As measured, unstrained CdTe (F-43m) has a highest zone-centre phonon of 141 cm⁻¹ (Raman scattering). At the PBE level, wurtzite cadmium(II) telluride ((0001)-plane biaxial strain: -1%) (remark: without LO-TO splitting) shows a highest zone-center phonon of 135 cm⁻¹.

According to PBEsol+D3(BJ), ZnInAlO4 (Imma, no. 74) (-3% strain applied along the [010] axis) (remark: doubtful) has a hole mass (harmonic mean over directions) of 1.820 m_e.

At the MEAM (force field) level, MnCoNi6 (P4/mmm) (-1.6% biaxial strain in the (001) plane) shows a volume of 11 Å³ per atom.

According to r2SCAN, Mg2YNbO6 (Cc, no. 9) has a lattice constant a of 11.53 Å, a lattice constant b of 7.910 Å, a lattice constant c of 6.095 Å, a density of 4.187 g/cm³, a mean distance to the nearest neighbour of 1.961 Å and a β of the conventional cell of 111.3 °.

At the PBEsol level, Al6PAs2Sb3 (P3m1, no. 156) ((0001)-plane biaxial strain: +0.75%) shows a volume of 26 Å³ per atom.

When FeCl2 (trigonal, R-3m) is measured, the formation enthalpy is -342 kJ/mol, or -1.18 eV/atom. According to PET-OMat-S (machine-learned potential), CdI2-type iron dichloride (initial structure: 1T (octahedral)) (remark: doubtful: it includes the strain energy of another functional's geometry) has a formation energy of -0.9 eV per atom.

According to HSEsol, a 2D sheet of SnMgO2 (uniaxially strained by -1.5% along a shortest lattice vector) has a calculated band gap of 3.3 eV.

According to PBEsol, 2H-barium manganese trioxide (P63/mmc, no. 194) ((0001)-plane biaxial strain: +0.75%) has a magnetic moment of 0.6 μB per atom.